Computed values

When tetragonal TiSiC$_2$ in #115 (-1% biaxial strain in the (110) plane) is calculated with rSCAN, the volume is 12 Å³/atom. We ran PBEsol on B2 rhodium aluminide (at 6 GPa) and found that its volume is 13 Å³/atom. We ran PET-OMAD-S (machine-learned potential) on 6H-carborundum in #186 (+0.8% uniaxial strain along [0001]) and found that its volume is 10 Å³/atom. When unstrained SiC (6-layer polytype, P63mc) is measured, the volume is 10.36 Å³/atom (diffraction). We ran PBE on L12 ScGa3 in Pm-3m and found that its volume is 18 Å³/atom. Experiment gives it a volume of 17.17 Å³/atom (diffraction).